{"formula": "W7Te12S14", "sg": "P3, No. 143", "xc": "r²SCAN", "volume [Å³ per atom]": 27}
{"formula": "CsZr12Si12Te8Se4Br", "sg": "Cmmm", "xc": "r2SCAN+rVV10", "volume [Å³ per atom]": 22}
{"formula": "Na2SbAsO6", "sg": "R3, No. 146", "xc": "r2SCAN+rVV10", "volume [Å³ per atom]": 12}
{"formula": "Li4Sr3Si2N6", "sg": "C2/m, No. 12", "xc": "PBE0", "volume [Å³ per atom]": 13}
{"formula": "Be2SnSiAs4", "sg": "P21, No. 4", "xc": "r²SCAN", "volume [Å³ per atom]": 21}
{"formula": "K27NaLi4Si32", "sg": "R3, No. 146", "xc": "r2SCAN+rVV10", "volume [Å³ per atom]": 30}
{"formula": "SnSiO4", "sg": "I41/amd, No. 141", "xc": "r2SCAN+rVV10", "volume [Å³ per atom]": 11}
{"formula": "Ru3SeS5", "sg": "Pmn21", "xc": "r²SCAN", "volume [Å³ per atom]": 16}
{"formula": "K7Sc15S18", "sg": "R-3, No. 148", "xc": "r2SCAN+rVV10", "volume [Å³ per atom]": 25}
{"formula": "FeSi-type PtAl", "xc": "r²SCAN", "volume [Å³ per atom]": 15}
{"formula": "Cs2InGaF6", "sg": "R3, No. 146", "xc": "r2SCAN+rVV10", "volume [Å³ per atom]": 20}
{"formula": "Rh2Pd6ZnIn7", "sg": "P4/mmm, No. 123", "xc": "r2SCAN+rVV10", "volume [Å³ per atom]": 17}
{"formula": "Tl2SrSb4O12", "sg": "R-3, No. 148", "xc": "r2SCAN+rVV10", "volume [Å³ per atom]": 16}
{"formula": "CsLaTe2", "sg": "Pmmn, No. 59", "xc": "r2SCAN+rVV10", "volume [Å³ per atom]": 43}
{"formula": "Sc3Cu5", "sg": "P4/mmm, No. 123", "xc": "r²SCAN", "volume [Å³ per atom]": 15}
{"formula": "Hf23Sn12", "sg": "P-62m, No. 189", "case": "spin-restricted", "xc": "r²SCAN", "volume [Å³ per atom]": 22}
{"formula": "Fe4Ni5Pt3", "sg": "Cmm2, No. 35", "xc": "r²SCAN", "volume [Å³ per atom]": 12}
{"formula": "TlSe-type TlInSe2", "xc": "r²SCAN", "volume [Å³ per atom]": 29, "measured": "volume 27.77 Å³/atom (diffraction)"}
{"formula": "inverse spinel CuFe2O4", "sg": "Imma, No. 74", "xc": "r²SCAN", "volume [Å³ per atom]": 10}
{"formula": "Zn6PtO8", "sg": "Fm-3m, No. 225", "xc": "HSE", "volume [Å³ per atom]": 11}
{"formula": "SrO2", "sg": "C2/c, No. 15", "xc": "r2SCAN0", "volume [Å³ per atom]": 14, "measured": "SrO2 (I4/mmm): volume 13.76 Å³/atom (diffraction)"}
{"formula": "Fe2Al2Ge", "sg": "C2/m", "xc": "r²SCAN", "volume [Å³ per atom]": 14}
{"formula": "AcMgAgAs2", "sg": "P3m1, No. 156", "xc": "r²SCAN", "volume [Å³ per atom]": 25}
{"formula": "Li2RhZn", "sg": "F-43m, No. 216", "xc": "r²SCAN", "volume [Å³ per atom]": 13}
{"formula": "rock-salt CaSe", "xc": "r2SCAN+rVV10", "volume [Å³ per atom]": 26}
{"formula": "TiNb4Mo3Te", "sg": "P4/nmm", "xc": "rev-vdW-DF2", "volume [Å³ per atom]": 18}
{"formula": "CaGd3Tb4N8", "sg": "R-3m, No. 166", "xc": "r²SCAN", "volume [Å³ per atom]": 15}
{"formula": "CdInBr3", "sg": "Pnma, No. 62", "xc": "r²SCAN", "volume [Å³ per atom]": 31}
{"formula": "CsRu8Si6As2", "sg": "P4/mmm, No. 123", "xc": "r²SCAN", "volume [Å³ per atom]": 16}
{"formula": "Cs2HfTa3O9F3", "sg": "P-43m", "xc": "r²SCAN", "volume [Å³ per atom]": 17}
{"formula": "Ca4MgSe5", "sg": "I4/m, No. 87", "xc": "r²SCAN", "volume [Å³ per atom]": 25}
{"formula": "Sr16Co7PtMo8O48", "sg": "P-1, No. 2", "xc": "r2SCAN+U", "volume [Å³ per atom]": 13}